With HSE06, we obtain for rhombohedral titanium rhodium carbide Ti2RhC in R-3m a density of states within about 0.4 eV of the Fermi level of 0.471 states/eV per atom.
Calculations on Ir on the Sn site in tetragonal strontium orthostannate in P42/ncm (1 out of 4) with LDA yield a calculated gap between filled and empty levels of 0.000 eV.
Calculations on the (11-20) surface of YInSn in P3m1 (11.4 Å film) with vdW-DF-cx yield a density of states within about 0.2 eV of the Fermi level of 0.659 states/eV per atom.
With EAM (force field), we obtain for tetragonal Ta-Au-Ag compound TaAuAg in P4/nmm an elastic constant C11 of 188.2 GPa, an elastic constant C12 of 34.40 GPa, an elastic constant C13 of 100.9 GPa, an elastic constant C33 of 134.0 GPa and an elastic constant C44 of 38.67 GPa.
With r2SCAN, we obtain for Ag on the Mg site (next to 2 Al, 2 In and 8 Mg) in tetragonal ordered Mg3In0.5Al0.5 in P4/mmm (with 8.33% silver) a lattice constant a of 4.367 Å, a lattice constant c of 8.771 Å, a mean distance from the doped site to its 12 nearest neighbours of 3.061 Å and a change in volume per atom of -2.696 %.
Calculations on AgInTe2 in I-42d with PET-MAD-S 1.6+D3(BJ) (machine-learned potential) yield an elastic constant C44 of 15.16 GPa, a Poisson's ratio (Hill average) of 0.389, a longitudinal speed of sound in a polycrystal of 3.081 km/s, a transverse speed of sound in a polycrystal of 1.311 km/s and an elastic Debye temperature of 137.0 K. Measurements on AgInTe2 (I-42d) find a longitudinal speed of sound of 3.159 km/s (diamond-like, ceramic, ultrasonic resonance interference), a transverse speed of sound of 1.504 km/s (polycrystal, 295 K, ultrasonic pulse-echo) and a Debye temperature of 155.9 K (extrapolated to 0 K).
With HSE06, we obtain for tetragonal Ba2Sr2P2O in I4/mmm a lattice constant a of 4.871 Å, a lattice constant c of 16.75 Å, a density of 4.410 g/cm³, a mean distance to the nearest neighbour of 2.809 Å and a mean distance from Sr to its 2 nearest neighbours of 2.436 Å.
With BLYP, we obtain for CaCr2O6 in C2/m a magnetic moment of 0.22 μB/atom.
Calculations on Al2NP in Pmc21 with HLE17 yield a hole mass (harmonic mean over directions) of 0.552 m_e.
Calculations on a (001)-oriented monoclinic Mg-Rh-Zn compound Mg3Rh2Zn4 surface in C2/m (film thickness 7.7 Å) with r2SCAN+SOC yield a density of states within about 0.2 eV of the Fermi level of 0.394 states/eV per atom.
Calculations on a (11-20)-oriented trigonal NbTi2SiC4 surface in P3m1 (film thickness 6.5 Å) with rMS-RPBEl (remark: doubtful: it includes the strain energy of another functional's geometry) yield a surface energy of 1.80 J/m2.
With PBEsol, we obtain for a neutral Pt vacancy (site 2 of 2) in rhombohedral platinum palladium sulfide Pt4PdS8 in R-3m (26-atom host supercell) a density of states within about 0.4 eV of the Fermi level of 0.233 states/eV per atom.